Simulation summary

Sc2HfSiO7 (Cm, monoclinic), Se dopant on an O site (site 3 of 5), with 3.57% selenium
functional: HSE06
computed widest gap near the Fermi level: 4.968 eV
computed gap between filled and empty levels: 4.968 eV

Ca3C3Cl2 (Cmcm), B substituting for C (4-fold site), 16.7% B
functional: HSE06
computed widest gap near the Fermi level: 1.222 eV
computed gap between filled and empty levels: 0.000 eV

Ga3Al3P2As4 (Pmm2, orthorhombic), Si dopant on an As site (next to 1 Al and 3 Ga), with 6.25% silicon
functional: LDA
computed widest gap near the Fermi level: 1.077 eV
computed gap between filled and empty levels: 0.000 eV

Al6BP7 (R3m, rhombohedral), neutral interstitial P, 42 atoms per supercell
functional: r2SCAN
computed widest gap near the Fermi level: 0.371 eV
computed gap between filled and empty levels: 0.000 eV

GeSi6 (R-3m), Sn substituting for Ge, 1 in 8
functional: GW (G0W0 from r2SCAN)
computed widest gap near the Fermi level: 0.883 eV
computed gap between filled and empty levels: 0.883 eV

RbAuZnS2 (Cmme), neutral Zn-on-Au antisite, 30-atom cell
functional: LDA
computed widest gap near the Fermi level: 1.466 eV
computed gap between filled and empty levels: 0.000 eV

A-type promethium sesquioxide, neutral O-site vacancy (4-fold site), 30 atoms per supercell
functional: DD-RSH-CAM
remark: 4f levels left out
computed widest gap near the Fermi level: 3.795 eV
computed gap between filled and empty levels: 2.105 eV

Rb2ThSnS4 (P2/m, monoclinic), neutral S-site vacancy (next to 2 Sn and 1 Th), 32 atoms per supercell
functional: r2SCAN+SOC
remark: doubtful
computed widest gap near the Fermi level: 0.823 eV

beta-YDS (C2/m, monoclinic), Ru dopant on a Si site, with 10% ruthenium
functional: DD-r2SCANH
computed widest gap near the Fermi level: 5.042 eV
computed gap between filled and empty levels: 5.042 eV

AgGaSTe (Cc), Zn substituting for Ga, 1 in 8
functional: HSE06
computed widest gap near the Fermi level: 1.548 eV
computed gap between filled and empty levels: 0.000 eV

KCd2Zn2As3 (R-3m, rhombohedral), P dopant on an As site (4-fold site), 1 in every 12 substituted
functional: HSE06
computed widest gap near the Fermi level: 0.537 eV
computed gap between filled and empty levels: 0.537 eV

Pb2Cd2SSe3 (P1), neutral O interstitial, 32-atom cell
functional: HSE06
computed widest gap near the Fermi level: 1.863 eV
computed gap between filled and empty levels: 1.863 eV

Na5InS4 (P21/m, monoclinic), Sn dopant on an In site, 1 in every 4 substituted
functional: HSE06
computed widest gap near the Fermi level: 1.859 eV
computed gap between filled and empty levels: 0.628 eV
net spin moment of the cell: 1 μB
largest spin moment on one atom: 0.208 μB

ScCuSnS3 (P21/m, monoclinic)
functional: RS-DDH
computed widest gap near the Fermi level: 1.470 eV
computed gap between filled and empty levels: 1.470 eV

Na2LiScCl6 (R3, rhombohedral)
functional: r2SCAN-L
computed widest gap near the Fermi level: 4.157 eV
computed gap between filled and empty levels: 4.157 eV

Al3NP2 (P63mc, hexagonal)
functional: r2SCAN+D3(BJ)
computed widest gap near the Fermi level: 0.597 eV
computed gap between filled and empty levels: 0.597 eV

LiMgBN2 (I-4m2, tetragonal)
functional: HSE06
computed widest gap near the Fermi level: 3.823 eV
computed gap between filled and empty levels: 3.823 eV

Rb3BiF6 (R3, rhombohedral), neutral Rb-site vacancy (site 3 of 3), 30 atoms per supercell
functional: HSE06
computed widest gap near the Fermi level: 4.516 eV
computed gap between filled and empty levels: 1.569 eV
net spin moment of the cell: 1 μB
largest spin moment on one atom: 0.193 μB

K3F2Br (Immm, orthorhombic), S dopant on a Br site, 1 in every 5 substituted
functional: r2SCAN0
remark: doubtful
computed widest gap near the Fermi level: 3.107 eV

BaHfAs2O8 (C2/m, monoclinic), N dopant on an O site (site 2 of 3), 1 in every 24 substituted
functional: PBEsol
computed widest gap near the Fermi level: 2.288 eV
computed gap between filled and empty levels: 0.688 eV

scheelite-type lutetium orthovanadate (I41/a, tetragonal), Pb dopant on a vanadium site, 1 in every 4 substituted
functional: HISS
computed widest gap near the Fermi level: 3.948 eV
computed gap between filled and empty levels: 0.098 eV
net spin moment of the cell: 1 μB
largest spin moment on one atom: 0.374 μB
experimental value: undoped LuVO4 (I41/amd): band gap 3.76 eV (optical absorption)

chalcopyrite copper aluminium diselenide (I-42d, tetragonal), Ni dopant on an Al site, 1 in every 10 substituted
functional: PBEsol
remark: doubtful: the moment doesn't fit the electron count, so bands are partly filled on this k-mesh
computed widest gap near the Fermi level: 0.663 eV
computed gap between filled and empty levels: 0.000 eV
experimental value: undoped CuAlSe2 (I-42d): band gap 2.67 eV (direct)

Ba3Ti2SnO9 (Cmm2), neutral Ti vacancy, 30-atom cell
functional: SCAN0
remark: doubtful
computed widest gap near the Fermi level: 2.321 eV

RbP2H3O6 (P-1, triclinic), Si dopant on a P site (site 2 of 2), 1 in every 4 substituted
functional: PBEsol
computed widest gap near the Fermi level: 4.323 eV
computed gap between filled and empty levels: 0.624 eV